DFT results

formula; space group; functional; remark; result; experimental value
Be2Co3Lu; P6/mmm, hexagonal; DFT (PBEsol); -; "maximum local moment m_max 0.75 μB; volume magnetization μ_0M 0.33 T; absolute value of the spin polarization at E_F 62 %; energy change from FM to the most stable non-FM ordering 8 meV per magnetic atom"; -
Au4Fe; I4/m, tetragonal; r2SCAN meta-GGA; -; "maximum local moment m_max 3.38 μB; volume magnetization μ_0M 0.00 T; absolute value of the spin polarization at E_F 0.00 %; energy change from FM to the most stable non-FM ordering -22 meV per magnetic atom"; Au4Fe (alloy, Fm-3m): saturation moment per atom 0.52 μB (saturation magnetisation at 5 K)
Cr2CsSe4; P2/m, monoclinic; r2SCAN meta-GGA; the magnetic order is undecided; "maximum local moment m_max 2.85 μB; volume magnetization μ_0M 0.31 T; absolute value of the spin polarization at E_F 66 %; energy change from FM to the most stable non-FM ordering 1 meV per magnetic atom"; -
Ca2TaMoO6; P21/c; r2SCAN+U; -; "maximum local moment m_max 1.70 μB; volume magnetization μ_0M 0.00 T; energy change from FM to the most stable non-FM ordering -14 meV per magnetic atom"; -
Al4Co2Mn; R-3m, rhombohedral; r2SCAN meta-GGA; -; "maximum local moment m_max 3.17 μB; volume magnetization μ_0M 0.00 T; absolute value of the spin polarization at E_F 0.00 %; energy change from FM to the most stable non-FM ordering -16 meV per magnetic atom"; -
In4Co2Sc3; P-6, hexagonal; r2SCAN+rVV10; the magnetic order is undecided; "maximum local moment m_max 1.07 μB; volume magnetization μ_0M 0.04 T; absolute value of the spin polarization at E_F 34 %; energy change from FM to the most stable non-FM ordering -14 meV per magnetic atom"; -
VNaRb2OF5; I4mm, tetragonal; r2SCAN+U; the magnetic order is undecided; "maximum local moment m_max 0.75 μB; volume magnetization μ_0M 0.08 T; energy change from FM to the most stable non-FM ordering 0.0 meV per magnetic atom"; -
nickel arsenate; Cmce, orthorhombic; r2SCAN+U; the magnetic order is undecided; "maximum local moment m_max 1.71 μB; volume magnetization μ_0M 0.17 T; energy change from FM to the most stable non-FM ordering -4 meV per magnetic atom"; -
Mn2Mg; P63/mmc, hexagonal; r2SCAN meta-GGA; -; "maximum local moment m_max 3.72 μB; volume magnetization μ_0M 0.00 T; absolute value of the spin polarization at E_F 0.00 %; energy change from FM to the most stable non-FM ordering -230 meV per magnetic atom"; -
Ba2YCu4O8; Cmmm; r2SCAN meta-GGA; -; "maximum local moment m_max 0.47 μB; volume magnetization μ_0M 0.00 T; absolute value of the spin polarization at E_F 0.00 %"; -
V4ZnCu3O14; P1, triclinic; r2SCAN+U; the magnetic order is undecided; "maximum local moment m_max 0.72 μB; volume magnetization μ_0M 0.04 T; energy change from FM to the most stable non-FM ordering -5 meV per magnetic atom"; -
Sn2Ti3Fe3Li4O16; Cm, monoclinic; r2SCAN+U; -; "maximum local moment m_max 3.97 μB; volume magnetization μ_0M 0.00 T; energy change from FM to the most stable non-FM ordering -6 meV per magnetic atom"; -
Sc5Cu2In4; Pbam; r2SCAN meta-GGA; the magnetic order is undecided; "maximum local moment m_max 0.18 μB; volume magnetization μ_0M 0.01 T; absolute value of the spin polarization at E_F 0.00 %; energy change from FM to the most stable non-FM ordering 1 meV per magnetic atom"; -
Cr2BiYO8; F222, orthorhombic; r2SCAN+U; -; "maximum local moment m_max 0.83 μB; volume magnetization μ_0M 0.14 T; energy change from FM to the most stable non-FM ordering 7 meV per magnetic atom"; -
Co2Fe15Nd2; R-3m, rhombohedral; r2SCAN meta-GGA; 4f moments left out; "maximum local moment m_max 2.86 μB; volume magnetization μ_0M 1.84 T; absolute value of the spin polarization at E_F 53 %; energy change from FM to the most stable non-FM ordering 141 meV per magnetic atom"; -
PtY3; Pnma, orthorhombic; r2SCAN meta-GGA; -; "maximum local moment m_max 0.06 μB; volume magnetization μ_0M 0.06 T; absolute value of the spin polarization at E_F 15 %; energy change from FM to the most stable non-FM ordering 8 meV per magnetic atom"; -